Computed values

With PBE, we obtain for a sheet of ZrTiS2Se2 (+2% uniaxial strain along a shortest lattice vector) an electron affinity of 5.43 eV.

Calculations on KSbF₆ (P4₂/mcm) (at a pressure of 5 GPa) with WC yield an effective mass of electrons of 1.00 m_e.

Calculations on AlGaN₂ (P4/mmm) (ε_[110] = +1%, uniaxial) with PBEsol (remark: without LO-TO splitting) yield an ω_max(Γ) of 645 cm^-1.

With PBE, we obtain for ZrNb2V3N6 (P3m1) (+1% uniaxial strain along [0001]) an average transverse strain of -0.210 %.

With CHGNet 0.3.0 (machine-learned potential), we obtain for Hf₂TiTaO₈ (P2) an average volume per atom of 13.5 A^3/atom.

With PBE, we obtain for WReO₆ (P4/mmm) (at a pressure of 9 GPa) an average volume per atom of 13.4 A^3/atom.

With GFN1-xTB (tight binding), we obtain for Ge5Si (P3m1) (-1% biaxial strain in the (0001) plane) a strain energy of 2.285 meV per atom and a ⟨σ∥⟩ (tension positive) of -1.522 GPa.

Calculations on YPb₃ (Pm3̄m) with r²SCAN yield an average volume per atom of 28.7 A^3/atom. In experiments on it, the volume is 27.89 Å³/atom (diffraction).

Calculations on NiCu5Al2 (R-3m) with PBEsol yield an average volume per atom of 11.9 A^3/atom.

Calculations on zincblende SnC (F4̄3m) with GW (G₀W₀@LDA) yield a computed Eg^dir of 1.384 eV.

Calculations on PtBi4 (P4/nbm) with MACE-MPA-0 (machine-learned potential) yield a ΔHf of -0.14 eV/atom.

Calculations on La₂Co₂AlAs (P4mm) with PBEsol yield a density of states within about 0.2 eV of the Fermi energy of 0.671 states/eV per atom, a spin polarisation near the Fermi level of 22.23 % and a maximum site-projected spin moment of 0.585 Bohr magnetons.

Calculations on Hf₃Zr₃Al₂N₂ (Amm2) (under biaxial strain of +2.4% in the (100) plane) with PET-OMat-S (machine-learned potential) yield an average volume per atom of 17.7 A^3/atom.

Calculations on Cs₂LiBiBr₆ (Fm3̄m) with PBE0@PBE yield a computed Eg^dir of 4.839 eV.

With PBEsol, we obtain for Al3PAs2 (P3m1) (remark: without LO-TO splitting) an ω_max(Γ) of 426 cm^-1.

Calculations on Ge₂PbC₃ (P3m1) with PBEsol yield an average volume per atom of 14.3 A^3/atom.

Calculations on Li₂TaNbO₆ (R3) (ε_[112̄0] = -4.5%, uniaxial) with PBEsol yield an average transverse strain of 1.091 %.

Calculations on Ga₂Cu (P3̄m1) (using the Al₂Cu cell parameters) with PBE yield a nearest-neighbor distance averaged over all atoms of 2.575 Å and an average distance from the Ga site to its 12 nearest neighbors of 2.782 Å.

Calculations on RbLiAu₂ (P4/mmm) with PBE yield a computed energy band gap of 0.00 eV.

With GFN1-xTB (tight binding), we obtain for HfSi₅N₈ (Pm) (remark: doubtful) an effective mass of electrons of 6.49 m_e.

Calculations on AgSbS2 (Pmmm) (+0.8% biaxial strain in the (001) plane) with PBEsol yield a cell length a of 3.536 Å, a length of lattice vector b of 3.784 Å, a c lattice constant of 7.164 Å, a mass density of 5.088 g/cm3, a nearest-neighbor distance averaged over all atoms of 2.496 Å and a shortest Sb–neighbor distance in the first coordination shell of 2.692 Å. In the lab, unstrained AgSbS2 (miargyrite, C2/c) shows a density of 5.2 g/cm³.

Calculations on Bi₂TiScO₆ (Amm2) with PBEsol yield an average volume per atom of 13.4 A^3/atom.

Calculations on D022 NbAl3 (I4/mmm) with PBE yield an average volume per atom of 16.0 A^3/atom.

With PBEsol, we obtain for CoPt2Ni (Cmmm) (+2% biaxial strain in the (010) plane, other dimensions held) a total magnetic moment per atom of 0.89 μB per atom.

Calculations on SnPbGe2 (Pmn21) (-2% biaxial strain in the (001) plane) with PBE yield an average volume per atom of 31.2 A^3/atom.

With r²SCAN, we obtain for TaNb₃Se₈ (P2/m) (under biaxial strain of +1% in the (100) plane) a computed energy band gap of 0.00 eV.

With WC, we obtain for Sr₂HfRuO₆ (I4/m) a total magnetic moment per atom of 0.20 μB per atom.

Calculations on KRbMn₂F₆ (Fm3̄m) (under biaxial strain of +2.25% in the (001) plane) with CHGNet 0.3.0+D3(BJ) (machine-learned potential) yield a strain energy of 5.413 meV per atom and a ⟨σ∥⟩ (tension positive) of 2.387 GPa.

With PBE, we obtain for NbW4Ge3Si7 (Cm) (remark: doubtful: it includes the strain energy of another functional's geometry) a ΔHf of -0.23 eV/atom.

Calculations on FePtNi2 (Pmm2) with EAM (force field) yield an average volume per atom of 11.7 A^3/atom.

Calculations on RuFeS₄ (P2/m) (under biaxial strain of +0.5% in the (010) plane) with PBEsol yield a lowest q = 0 optical phonon frequency ν_opt (minus sign if imaginary) of 181.3 cm^-1.

Calculations on TiNbSi2 (R-3m) with LAK yield a density of states within about 0.2 eV of the Fermi energy of 0.572 states/eV per atom and an average vF of 3.981 10⁵ m/s.